ZrIr in Cmcm; r2SCAN meta-GGA; ratio of the second-largest to the largest principal plasma energy 0.66; flat-surface solar absorptance 44 %; visible light transmission (VLT) at 10 nm film thickness 21 %; plasmonic quality factor −ε1/ε2 at 633 nm 0.00; reflectance (633 nm) 53 %; polarised reflectance contrast ΔR at 633 nm 5 points
Cu3Au-type ScPt3; revTPSS; average volume per atom 15.5 A^3/atom; vs measured: volume 15.50 Å³/atom (diffraction)
Sc2HfN3 in P-3m1; the Boltzmann equation for a metal (r²SCAN, scaled by Ziman's formula, with PBEsol's spin-orbit correction); electron-phonon resistivity at 77 K in the Ziman approximation 0.81 uOhm cm
Hf5C4N in Immm; r2SCAN meta-GGA; K0 253 GPa
Ti5In2Sb in I4/mmm; r2SCAN meta-GGA; width of the photon-energy interval showing hyperbolic behaviour 0.00 eV; chroma in the L*a*b* color space 5; L* 78; a* value 3; b* color value (+ yellow, − blue) 4; plasma energy (minimum over polarisation directions) 1.75 eV
CaTh3P4 in Cmmm; r2SCAN meta-GGA; twice the first moment of the Eliashberg function α²F(ω) in r2SCAN 129 meV²; r2SCAN logarithmically averaged phonon energy ħω_log 17.6 meV; thermodynamic critical field μ₀H_c(T = 0 K) 0 mT
Mg3UN4 in Cmmm, (021) surface; r2SCAN meta-GGA; IP 3.62 eV
Ba3LaO4 in C2/m; r2SCAN meta-GGA; average volume per atom 19.9 A^3/atom